Calculated properties

Li2PtAl (space group F-43m) / DFT (r2SCAN) / mean atomic volume 13.7 Å^3/atom [lab value: volume = 13.47 Å³/atom (diffraction)]
Pd-Au-Cu compound PdAuCu₆ (space group Fm3̄m, #225) / PET-OMAD-S (machine-learned potential) / Voigt–Reuss–Hill shear modulus 55.51 GPa / Young's modulus E in the Hill approximation 149.7 GPa / frequency of the highest optical mode at Γ in the computed cell 246.4 1/cm / alloy formation enthalpy from the Pm3̄m parent compounds AuCu₃ and PdCu₃ -5.882 meV atom⁻¹ / ν (Hill average) 0.348 / polycrystalline longitudinal sound velocity 4.575 km s⁻¹
CaPd₂Si₂ (calcium palladium silicide) (space group I4/mmm, #139), on the lattice of SrPd2Si2 / DFT-PBEsol / mean density of states in a window of roughly ±0.2 eV centred on E_F 0.518 states/eV per atom
antifluorite Mg₂Si, -0.75% biaxial strain in the (001) plane / SevenNet-l3i5 (machine-learned potential) / lowest Γ-point phonon frequency excluding acoustic modes (imaginary reported as negative) 195.5 1/cm
CsRbI2 (space group P4/mmm) / DFT-PBEsol / ρ_calc 3.722 g/cm^3 / mean distance to the closest neighbouring atom 3.748 Å / mean separation ⟨d⟩ between rubidium and its 6 closest neighbors 3.748 Å / mean separation ⟨d⟩ between cesium and its 6 closest neighbors 3.748 Å
B₂PSb (space group R3m, #160), +2% biaxial strain in the (0001) plane / MACE-MPA-0+D3(BJ) (machine-learned potential) / lowest Γ-point phonon frequency excluding acoustic modes (imaginary reported as negative) 125.7 1/cm
Si / spline MEAM (force field) / energy with respect to the hexagonal diamond structure 5.17 meV atom⁻¹
Ir, -1.5% biaxial strain in the (001) plane / optB86b-vdW / in-plane ρ_0 × λ (⊥ c) 3.751 10⁻¹⁶ Ω m² / (ρλ)_c 3.477 10⁻¹⁶ Ω m² / elastic strain energy 14.33 meV atom⁻¹ / average in-plane stress (tensile positive) -10.81 GPa
KYS₂ (potassium yttrium sulfide) (space group R3̄m, #166) / HSE06@PBE / theoretical VBM–CBM gap 3.37 eV [lab value: KYS2 (R-3m): band gap = 4.01 eV (doped, band edge in photoluminescence excitation)]
Mo-Ru-Al compound MoRu₂Al (space group Fm3̄m, #225) / DFT-PBE / mean density of states in a window of roughly ±0.2 eV centred on E_F 0.992 states/eV per atom / Fermi-surface average of v_F 2.347 10⁵ m/s
ScAlGaN₃ (scandium aluminum gallium nitride) (space group P3m1, #156) / DFT-PBE / theoretical minimum vertical band gap 2.048 eV
ordered Sc₀.₅In₀.₅N (space group P4̄m2, #115), -1% biaxial strain in the (001) plane / DFT-PBEsol / bulk modulus K 145 GPa